| Formula | Symmetry | System | Theory | Remark | Result | experiment |
|---|---|---|---|---|---|---|
| MoSSe | Cm, monoclinic | +2.25% (100) biaxial strain | r²SCAN+rVV10 | - | calculated band gap 0.61 eV | MoSSe (P3m1): band gap = 1.96 eV (film, 1 layer, 13 K, scanning tunnelling spectroscopy) |
| As2GaIn5P4 | C2, monoclinic | - | PET-OMAD-S (machine-learned potential) | - | lowest optical phonon at the zone centre (negative if imaginary) 58.28 cm⁻¹ | - |
| B4InN5 | Imm2, orthorhombic | external pressure of 1.5 GPa | SCAN+rVV10 | - | volume 7.3 Å³/atom | - |
| A15 Ta3Au | Pm-3n | +1% uniaxial strain along [001] | LAK | - | density of states within about 0.2 eV of the Fermi level 1.234 states/eV per atom | - |
| CoMo4Si | I422, tetragonal | - | MACE-MPA-0 (machine-learned potential) | - | lowest optical phonon at the zone centre (negative if imaginary) 95.49 cm⁻¹ | - |
| InNiPdSn | F-43m, cubic | - | DFT-HSE06 | - | calculated band gap 0.00 eV | - |
| Au5Ta | C2/m, monoclinic | +1.5% (001) biaxial strain | EAM (force field) | doubtful: it relaxed to a cell whose proportions differ from the given one's by over 8% | volume 17.7 Å³/atom | - |
| L11 PtAg | R-3m | - | MACE-MPA-0 (machine-learned potential) | - | lowest optical phonon at the zone centre (negative if imaginary) 66.88 cm⁻¹ | - |